Compound	Symmetry	System	Functional	Remark	Result	experimental value
SiSn	P63/mmc	-	GGA-PBEsol	-	GH 37.24 GPa; Hill-averaged Young's modulus 92.98 GPa; c11 117.8 GPa; c12 39.37 GPa; c13 28.42 GPa	-
Cd3ZnTe2Se2	Amm2	-	r²SCAN	-	harmonic mean of the directional hole effective masses 0.216 m₀	-
KBe2BO3F2	R32	C2 before optimization	DFT-LDA	-	calculated band gap Eg 6.0 eV	optical gap 8.43 eV (UV absorption edge)
In2GaAlSb4	Pmm2	-	GGA-PBE	-	lowest ω_opt(Γ) (< 0 if imaginary) 43.50 cm-1	-
argutite (germanium dioxide)	-	(001)-plane biaxial strain: -3%, cell clamped out of plane	GGA-PBE	-	harmonic mean of the directional hole effective masses 1.271 m₀; elastic strain energy 26.10 meV/atom; mean in-plane stress (negative in compression) -15.11 GPa	-
HfZrCl8	P2	(100)-plane biaxial strain: +2%, cell clamped out of plane	PBE+D3(BJ)	doubtful	harmonic mean of the directional hole effective masses 2.279 m₀	-
SbAlN2	Pmc21	-	HSE06@PBE	-	calculated Eg^dir 1.856 eV	-
NiAs-type NiTe	P63/mmc	-	GGA-PBEsol	-	mean atomic volume 18 Å^3/atom	volume 18.45 Å³/atom (diffraction)
Cu6Al5	C2/c	+2% biaxial strain in the (001) plane	EAM (force field)	-	elastic strain energy 4.943 meV/atom; mean in-plane stress (negative in compression) 2.499 GPa	-
LaBi3O8	Cm	-	WC	-	calculated Eg^dir 1.242 eV	-
SnGe2O6	C222	in the SnSi2O6 lattice	HSE06@PBE	-	calculated Eg^dir 4.814 eV	-
MgSnO2	P4/mmm	in the MgCoO2 lattice	GGA-PBEsol	-	density of states N(E) averaged over approximately EF ± 0.2 eV 0.066 states/eV per atom	-
NiC3P4	I-42m	-	MACE-MPA-0 (machine-learned potential)	-	mean atomic volume 11 Å^3/atom	-
YSc3InN5	R3m	-	GGA-PBEsol	-	calculated band gap Eg 0.5 eV	-
potassium zirconate	Pnma	+2.25% [001]/[010] shear strain	DFT-LDA	-	harmonic mean of the directional hole effective masses 2.423 m₀	-
Au2Ni3Sn2	Cm	-	PET-OMat-S (machine-learned potential)	-	GH 27.06 GPa; Hill-averaged Young's modulus 75.25 GPa; polycrystalline Poisson's ratio ν (Hill average) 0.391; aggregate compressional wave velocity VP 3.646 km s⁻¹; S-wave velocity of the polycrystalline material 1.544 km s⁻¹; Debye temperature from elastic constants 202.6 K	-
LaH2F	P6/mmm	-	r²SCAN	-	c33 233.6 GPa; c44 4.49 GPa	-
rock-salt sodium chloride	Fm-3m	-	PET-OMAD-S (machine-learned potential)	-	mean atomic volume 22 Å^3/atom	volume 22.43 Å³/atom (diffraction)
TiSiC2	Pmm2	-	rSCAN	doubtful: it includes the strain energy of another functional's geometry	formation energy 0.3 eV/atom	-
KCo2Hg9	P6/mmm	under uniaxial strain of +2% in the [1-100] direction	GGA-PBE	-	net magnetization 0.2 μB per atom	-
ScKH2F2	R3m	-	vdW-DF-cx	-	mean atomic volume 14 Å^3/atom	-
YAl4BN6	P3m1	at p = 6 GPa	revPBE	-	harmonic mean of the directional hole effective masses 1.039 m₀	-
GeSn2N4	Pm	-	GGA-PBE	doubtful: it includes the strain energy of another functional's geometry	formation energy 0.3 eV/atom	-
Mg4ZrGeO8	C2/m	-	SevenNet-l3i5 (machine-learned potential)	-	bulk modulus 133 GPa	-